Calculated properties

compound; symmetry; case; theory; cell volume per atom [A^3/atom]; expt.
Sc₅Pt₄In; P4/mmm; -; PET-OMat-S (machine-learned potential); 19.0; -
copper indium sulfide; Aem2; -; r2SCAN meta-GGA; 21.3; CuInS2 (I-42d): volume 21.04 Å³/atom (diffraction)
La2Sn2O7; Fd-3m; -3% uniaxial strain along [110]; r2SCAN meta-GGA; 13.9; -
ZrTa2Mo2C5; C2/m; +2% biaxial strain in the (100) plane; r2SCAN meta-GGA; 11.7; -
CaPb₂Te₃; Immm; -; GGA-PBEsol; 32.9; -
Ga₅AlP₄Sb₂; Pmm2; -; GGA-PBEsol; 22.7; -
CaPtGa6; P4/mmm; -; MS-PBEl; 19.0; -
La3Ga; P4/mmm; -; DFT-LDA; 28.4; -
ordered HgS₀.₂₅Se₀.₅Te₀.₂₅; Pmm2; -; PET-OMAD-S (machine-learned potential); 29.3; -
CoNi3Pt4; I4/mmm; -; GGA-PBEsol; 12.9; -
CoNi₃Cu₄; P4mm; -; MACE-MPA-0 (machine-learned potential); 11.5; -
Hg3Mg5S7Se; P3m1; -1% biaxial strain in the (0001) plane; r2SCAN meta-GGA; 24.1; -
CdZn5S5Se; P3m1; -; PET-OMAD-S (machine-learned potential); 20.6; -
CdCoC4N4Se4; I-4; -; GGA-PBEsol; 21.4; -
SrAg4Zn; P-6m2; +2% biaxial strain in the (0001) plane; r²SCAN+SOC; 21.6; -
ordered PbSe₀.₅S₁.₅; Cmmm; -; PET-MAD-S 1.6 (machine-learned potential); 24.9; -
In₂Al₄As₅Bi; P3m1; -; SOGGA; 25.8; -
L12 Ni₃Fe; -; under biaxial strain of +3% in the (111) plane; HSE06 hybrid DFT; 11.8; unstrained Ni3Fe (Pm-3m): volume 11.14 Å³/atom (diffraction)
MnFe₁₁Co₄Pd₂Ni₂; I4mm; -; r2SCAN meta-GGA; 12.1; -
Cu₃Se₂; R32; -; optB86b-vdW; 16.8; Cu3Se2 (P-421m): volume 17.54 Å³/atom (diffraction)
hcp gallium; P6₃/mmc; -; GGA-PBEsol; 17.9; Ga (Cmcm): volume 18.68 Å³/atom (257 K, diffraction)
LaInSeTe; R3m; -; HSE06 hybrid DFT; 34.8; -
ordered Mg₀.₁₂₅Cd₀.₇₅Zn₀.₁₂₅S; P4̄2m; pressure: 2 GPa; HSE06 hybrid DFT; 23.6; -
TaSn₂Se₄Te₂; P3m1; -; r²SCAN+D3(BJ); 26.9; -
TaCo₄Al₃; P4/mmm; -; HISS; 11.6; -
Ge2SSe; P4/mmm; -; PET-OMAD-S (machine-learned potential); 20.3; -
AlAsS₂; P2/c; pressure: 6 GPa; PET-OMAD-S (machine-learned potential); 17.8; -
FeIr₂Rh; I4̄m2; -; SevenNet-l3i5 (machine-learned potential); 13.7; -
1T-niobium ditelluride; -; -; r²SCAN+D3(BJ); 26.8; NbTe2 (C2/m): volume 26.20 Å³/atom (diffraction)
Ti6InBi; Pm-3; -; PET-MAD-S 1.6 (machine-learned potential); 18.2; -
Mn2As2O7; C2/m; spins alternating (100) planes; GGA-PBEsol; 12.6; Mn2As2O7 (C2/m): volume 12.57 Å³/atom (295 K, diffraction)
Hf₂MnAu₉; P4/mmm; -; r2SCAN meta-GGA; 18.0; -